triclinic RaSiO3 (P-1) / hybrid DFT (HSE06) / theoretical bandgap energy 5.36 eV
monoclinic Y2O2(O2) (C2/m) / DFT-PBEsol / theoretical bandgap energy 3.78 eV
orthorhombic Pd2S3 (Pmmn) / hybrid DFT (HSE06) / theoretical bandgap energy 0.76 eV
cubic Ni2TiIn (Fm-3m) / DFT (r2SCAN) / theoretical bandgap energy 0.00 eV
tetragonal Cs2K4Co2O5 (P42/mnm) / hybrid DFT (HSE06) / theoretical bandgap energy 3.21 eV
tetragonal BaSe3 (P-421m) / hybrid DFT (HSE06) / theoretical bandgap energy 1.91 eV [experiment: band gap = 1.6 eV (powder, optical absorption edge)]
orthorhombic YAsTe (Pnma) / hybrid DFT (HSE06) / theoretical bandgap energy 0.57 eV
tetragonal MgGeAs2 (I-42d) / an optimally tuned hybrid with spin-orbit coupling / theoretical bandgap energy 1.56 eV
triclinic Bi7Ta3O18 (P1) / hybrid DFT (HSE06) / theoretical bandgap energy 3.66 eV
monoclinic WMn3B4 (Pm) / DFT (r2SCAN) / theoretical bandgap energy 0.00 eV
β-PtO2 (Pnnm) / hybrid DFT (HSE06) / theoretical bandgap energy 2.05 eV [experiment: PtO2 (P-3m1): band gap = 1.3 eV (film, optical)]
monoclinic Sr3As14 (P21/c) / hybrid DFT (HSE06) / theoretical bandgap energy 1.78 eV
tetragonal Pt5InP (P4/mmm) / hybrid DFT (HSE06) / theoretical bandgap energy 0.00 eV
monoclinic V5S8 (C2/m) / hybrid DFT (HSE06) / theoretical bandgap energy 0.98 eV
cubic ordered GaAs0.875P0.125 (F-43m) / hybrid DFT (HSE06) / theoretical bandgap energy 1.43 eV
monoclinic Cs4AsH (C2/c) / DD-r²SCANH with spin-orbit coupling / theoretical bandgap energy 1.17 eV
orthorhombic BaYAgTe3 (Cmcm) / HSE06+D3 / theoretical bandgap energy 1.20 eV
trigonal Zn4MnS5 (P3m1) / hybrid DFT (HSE06) / theoretical bandgap energy 3.08 eV
orthorhombic P2O5 (Fdd2) / DFT (r2SCAN) / theoretical bandgap energy 6.42 eV [experiment: P2O5 (amorphous): optical gap = 8.6 eV (UV absorption edge)]
HfMoSi (Pnma) / DFT (r2SCAN) / theoretical bandgap energy 0.00 eV
ScTi2Co3 (P4/mmm) / DFT (r2SCAN) / theoretical bandgap energy 0.00 eV
monoclinic Sc6S5 (C2/m) / DFT (r2SCAN) / theoretical bandgap energy 0.00 eV
orthorhombic HfP2S6 (Fdd2) / hybrid DFT (HSE06) / theoretical bandgap energy 3.34 eV
orthorhombic Ho2S3 (Pnma) / HSE06+D3 (remark: 4f levels left out) / theoretical bandgap energy 1.17 eV [experiment: Ho2S3 (monoclinic, P21/m): band gap = 2.58 eV]
rhombohedral Pb4Hf3TeO13 (R3m) / hybrid DFT (HSE06) / theoretical bandgap energy 2.51 eV
monoclinic Na2AgF4 (P21/c) / hybrid DFT (HSE06) / theoretical bandgap energy 2.97 eV
Rb2B2Se7 (C2/c) / hybrid DFT (HSE06) / theoretical bandgap energy 2.80 eV
sulphotsumoite (Bi3Te2S) / rev-vdW-DF2 / theoretical bandgap energy 0.00 eV
monoclinic ordered ZnSiAs0.5P1.5 (C2) / DFT (r2SCAN) / theoretical bandgap energy 1.49 eV
triclinic CaGd4O7 (P-1) / DFT (r2SCAN) / theoretical bandgap energy 4.09 eV
Y3GeN2 (P63/mmc) / hybrid DFT (HSE06) / theoretical bandgap energy 0.00 eV
monoclinic CaGe4O9 (C2) / DFT (r2SCAN) / theoretical bandgap energy 3.99 eV